First-principles data

r2SCAN meta-GGA run on Nb6RuIn in Pm-3 finished: shear modulus of elasticity = 80.2 GPa, tensile modulus = 211 GPa, lateral contraction ratio ν = 0.31, ρ = 9.04 g/cm³, modulus of hydrostatic compression = 190 GPa, universal anisotropy index (5G_V/GR + KV/KR − 6) = 0.59
r2SCAN meta-GGA run on ZnSi23 (zinc silicide) in Pm-3n, #223 finished: shear modulus of elasticity = 50.9 GPa, tensile modulus = 127 GPa, lateral contraction ratio ν = 0.24, ρ = 2.23 g/cm³, modulus of hydrostatic compression = 82.2 GPa, universal anisotropy index (5G_V/GR + KV/KR − 6) = 0.01
r2SCAN meta-GGA run on Ni3Rh3Ga2 intermetallic in Pmmm, #47 finished: shear modulus of elasticity = 72.0 GPa, tensile modulus = 194 GPa, lateral contraction ratio ν = 0.35, ρ = 10.3 g/cm³, modulus of hydrostatic compression = 208 GPa, universal anisotropy index (5G_V/GR + KV/KR − 6) = 3.4
r2SCAN meta-GGA run on Er3Pd20P6 in Fm-3m finished: shear modulus of elasticity = 39.9 GPa, tensile modulus = 111 GPa, lateral contraction ratio ν = 0.39, ρ = 10.4 g/cm³, modulus of hydrostatic compression = 169 GPa, universal anisotropy index (5G_V/GR + KV/KR − 6) = 0.25
r2SCAN+U+rVV10 run on C2H7Cl2MnNO2 in C2/c finished: shear modulus of elasticity = 9.1 GPa, tensile modulus = 24.3 GPa, lateral contraction ratio ν = 0.34, ρ = 2.02 g/cm³, modulus of hydrostatic compression = 23.5 GPa, universal anisotropy index (5G_V/GR + KV/KR − 6) = 3.2
r2SCAN meta-GGA run on MgCu5Zn4 intermetallic in P4/mmm, #123 finished: shear modulus of elasticity = 41.7 GPa, tensile modulus = 112 GPa, lateral contraction ratio ν = 0.34, ρ = 7.74 g/cm³, modulus of hydrostatic compression = 117 GPa, universal anisotropy index (5G_V/GR + KV/KR − 6) = 7.4
r2SCAN meta-GGA run on ZrRu5Ga4 intermetallic in P4/mmm, #123 finished: shear modulus of elasticity = 96.3 GPa, tensile modulus = 251 GPa, lateral contraction ratio ν = 0.30, ρ = 10.2 g/cm³, modulus of hydrostatic compression = 214 GPa, universal anisotropy index (5G_V/GR + KV/KR − 6) = 0.02
r2SCAN meta-GGA run on SrMg2PtZn intermetallic in I4mm, #107 finished: shear modulus of elasticity = 22.8 GPa, tensile modulus = 59.6 GPa, lateral contraction ratio ν = 0.31, ρ = 5.77 g/cm³, modulus of hydrostatic compression = 50.7 GPa, universal anisotropy index (5G_V/GR + KV/KR − 6) = 0.19
r2SCAN+rVV10 run on Sb4(P2Se6)3 in P21/c, #14 finished: shear modulus of elasticity = 13.1 GPa, tensile modulus = 32.8 GPa, lateral contraction ratio ν = 0.25, ρ = 4.64 g/cm³, modulus of hydrostatic compression = 21.3 GPa, universal anisotropy index (5G_V/GR + KV/KR − 6) = 0.44
r2SCAN+rVV10 run on PbBi4Te7 (lead bismuth telluride) in P-3m1, #164 finished: shear modulus of elasticity = 19.4 GPa, tensile modulus = 48.3 GPa, lateral contraction ratio ν = 0.24, ρ = 7.69 g/cm³, modulus of hydrostatic compression = 29.6 GPa, universal anisotropy index (5G_V/GR + KV/KR − 6) = 1.8; vs experiment: density 7.89 g/cm³ (kochkarite, calculated from X-ray cell)
r2SCAN meta-GGA run on bonattite (CuSO4·3H2O) finished: shear modulus of elasticity = 19.8 GPa, tensile modulus = 51.8 GPa, lateral contraction ratio ν = 0.31, ρ = 2.69 g/cm³, modulus of hydrostatic compression = 42.9 GPa, universal anisotropy index (5G_V/GR + KV/KR − 6) = 1.1; vs experiment: density 2.68 g/cm³ (bonattite, calculated from unit cell, X-ray)
r2SCAN meta-GGA run on WC-type RuB finished: shear modulus of elasticity = 193 GPa, tensile modulus = 484 GPa, lateral contraction ratio ν = 0.25, ρ = 9.24 g/cm³, modulus of hydrostatic compression = 324 GPa, universal anisotropy index (5G_V/GR + KV/KR − 6) = 0.17; vs experiment: bulk modulus 261 GPa (powder)
r2SCAN meta-GGA run on FeNi2 intermetallic in C2/m, #12 finished: shear modulus of elasticity = 83.3 GPa, tensile modulus = 220 GPa, lateral contraction ratio ν = 0.32, ρ = 8.72 g/cm³, modulus of hydrostatic compression = 200 GPa, universal anisotropy index (5G_V/GR + KV/KR − 6) = 1.3; vs experiment: FeNi2 (awaruite, Pm-3m): density 8.1 g/cm³ (natural mineral, specific gravity, minor Co, S and SiO2)
r2SCAN meta-GGA run on RhPdPtSn intermetallic in Pmmm, #47 finished: shear modulus of elasticity = 70.8 GPa, tensile modulus = 190 GPa, lateral contraction ratio ν = 0.34, ρ = 13.8 g/cm³, modulus of hydrostatic compression = 203 GPa, universal anisotropy index (5G_V/GR + KV/KR − 6) = 0.19
r2SCAN meta-GGA run on CaIn7 in Fm-3m finished: shear modulus of elasticity = 12.9 GPa, tensile modulus = 35.0 GPa, lateral contraction ratio ν = 0.36, ρ = 6.70 g/cm³, modulus of hydrostatic compression = 41.9 GPa, universal anisotropy index (5G_V/GR + KV/KR − 6) = 0.05
r2SCAN meta-GGA run on Ca2PtIn intermetallic in P4/mmm, #123 finished: shear modulus of elasticity = 19.5 GPa, tensile modulus = 51.7 GPa, lateral contraction ratio ν = 0.32, ρ = 6.62 g/cm³, modulus of hydrostatic compression = 47.0 GPa, universal anisotropy index (5G_V/GR + KV/KR − 6) = 5.9